Simulation summary

compound & symmetry & case & theory & cell volume per atom [Å³/atom] & experiment \\
\hline
TaCu$_2$O$_4$ & Cc, monoclinic & - & r2SCAN+rVV10 & 12 & - \\
Y$_4$O$_5$ & Pbca, orthorhombic & - & r2SCAN+rVV10 & 17 & - \\
SnMg$_3$O$_5$ & Cmcm, orthorhombic & - & r2SCAN & 10 & - \\
Ti2VMoTe5 & P-1 & - & r2SCAN+rVV10 & 24 & - \\
Mo$_4$AlN$_5$ & Pm, monoclinic & - & r2SCAN & 10 & - \\
Au$_6$Ti & C2/m, monoclinic & - & r2SCAN & 17 & - \\
IrSrBa$_2$O$_6$ & C2/m, monoclinic & - & r2SCAN & 16 & IrSrBa2O6 (R-3m): volume = 15.63 Å³/atom (298 K, diffraction) \\
MgNi4MnO7 & C2/m & - & HSE06 & 10 & - \\
CdMn3S4 & P3m1 & - & r2SCAN+rVV10 & 22 & - \\
LaVS4 & P21/c & - & r2SCAN+rVV10 & 20 & - \\
ordered Ba$_{0.4}$Ca$_{0.6}$O & P2$_1$/m, monoclinic & - & r2SCAN & 17 & - \\
Rh$_2$AlFeO$_6$ & R3, rhombohedral & - & r2SCAN+U & 10 & - \\
Ba$_2$GeO$_3$ & R$\bar{3}$m, rhombohedral & - & r2SCAN & 36 & - \\
Ta$_2$Mg$_3$N$_4$ & Cm, monoclinic & - & r2SCAN & 12 & - \\
sinoite (Si$_2$ON$_2$) & - & - & r2SCAN & 12 & volume = 11.70 Å³/atom (diffraction) \\
ZrNi$_2$Ge & P6$_3$/mmc, hexagonal & - & r2SCAN & 14 & - \\
Y$_8$Ge & P$\bar{6}$2m, hexagonal & - & r2SCAN & 31 & - \\
ordered MgSn$_{0.5}$Ge$_{0.5}$O$_3$ & P$\bar{3}$1c, trigonal & no spin & r2SCAN+U+rVV10 & 11 & - \\
Ni$_3$Tc$_2$MoSi$_3$ & Pnma, orthorhombic & - & r2SCAN & 12 & - \\
Cu$_2$Ca$_2$Te$_3$ & R$\bar{3}$m, rhombohedral & - & r2SCAN & 26 & - \\
Mn$_2$Y$_2$Te$_5$ & C2/m, monoclinic & - & r2SCAN+rVV10 & 33 & - \\
CsK$_2$Mg$_4$Ga$_4$(NO)F$_{24}$·H$_2$O & P1, triclinic & - & r2SCAN & 14 & - \\
Fe$_2$TaTi & Fm$\bar{3}$m, cubic & - & r2SCAN & 14 & - \\
Ti$_3$ScSb$_4$ & R$\bar{3}$m, rhombohedral & - & r2SCAN+rVV10 & 22 & - \\